DFT results

compound & space group & system & measured & method & result \\
\hline
MoSSe & P$\bar{6}$m2 & uniaxially strained by +1% along [0001], zero transverse strain & - & PBE+D3(BJ) & theoretical smallest valence-to-conduction band gap at the same k-point 0.857 eV \\
Ga$_{2}$Al$_{4}$As$_{3}$Sb$_{3}$ & Cm & ε$_{biax}$ = +1.5% in the (100) plane & - & HSE06@PBE & theoretical smallest valence-to-conduction band gap at the same k-point 0.970 eV \\
InGaAlN$_{3}$ (indium gallium aluminum nitride) & Cm & under biaxial strain of +3% in the (001) plane, other dimensions fixed & - & HSE06@PBE & theoretical smallest valence-to-conduction band gap at the same k-point 2.048 eV \\
WMoSe$_{4}$ (tungsten molybdenum selenide) & Pmma & ε$_{biax}$ = -2% in the (100) plane & unstrained WMoSe4 (alloy, P63/mmc): smallest direct gap = 1.6 eV (80 K, reflectance) & HSE06@PBE & theoretical smallest valence-to-conduction band gap at the same k-point 1.343 eV \\
Hf3TiO8 & P4/mmm & - & - & GGA-PBE & theoretical smallest valence-to-conduction band gap at the same k-point 1.405 eV \\
rutile-type zirconia & - & - & ZrO2 (monoclinic, P21/c): smallest direct gap = 5.3 eV (electron energy loss spectroscopy) & r²SCAN+rVV10 & theoretical smallest valence-to-conduction band gap at the same k-point 4.034 eV \\
KSrBr$_{3}$ (potassium strontium bromide) & P4/mbm & - & - & RPBE+D3 & theoretical smallest valence-to-conduction band gap at the same k-point 4.249 eV \\
K$_{2}$Sb$_{2}$Al$_{2}$O$_{7}$ & P$\bar{3}$m1 & [1$\bar{1}$00]–[0001] shear strain: +3.6% & - & PBE+D3 & theoretical smallest valence-to-conduction band gap at the same k-point 3.590 eV \\
calcium cyanamide & R$\bar{3}$m & [0001]–[1$\bar{1}$00] shear strain: +1.5% & - & GLLB-SC & theoretical smallest valence-to-conduction band gap at the same k-point 7.342 eV \\
SnWO$_{5}$ (tin tungsten oxide) & Cm & ε$_{biax}$ = +1.5% in the (001) plane & - & HSE & theoretical smallest valence-to-conduction band gap at the same k-point 3.769 eV \\
GeSiO$_{4}$ & P2$_{1}$2$_{1}$2 & - & - & GGA-PBE & theoretical smallest valence-to-conduction band gap at the same k-point 2.849 eV \\
Cs$_{3}$LaI$_{3}$Br$_{3}$ & R3m & at 1 gigapascals & - & GGA-PBEsol & theoretical smallest valence-to-conduction band gap at the same k-point 3.698 eV \\
moganite (SiO2) & C2/c & -1% uniaxial strain along [001] & unstrained SiO2 (P42/mnm): optical gap = 8.75 eV (single crystal, 290 K, optical absorption threshold) & mBJ & theoretical smallest valence-to-conduction band gap at the same k-point 8.702 eV \\
mercurous fluoride & I4/mmm & - & - & r²SCAN & theoretical smallest valence-to-conduction band gap at the same k-point 2.723 eV \\
MgFe2O4 & I41/amd & -2.4% uniaxial strain along [100], other dimensions held & MgFe2O4 (spinel, Fd-3m): ordered moment = 2.48 μB (for Fe, Fe3+ on octahedral B site, 14 mol% Mg on A sites, neutron diffraction) & HSE & theoretical smallest valence-to-conduction band gap at the same k-point 2.759 eV; largest single-site spin moment (m$_{max}$) 4.213 μB \\
MgZnO2 & P3m1 & -0.8% uniaxial strain along [0001] & MgZnO2 (alloy, P63mc): band gap = 4.5 eV (film) & r²SCAN+rVV10 & theoretical smallest valence-to-conduction band gap at the same k-point 2.167 eV \\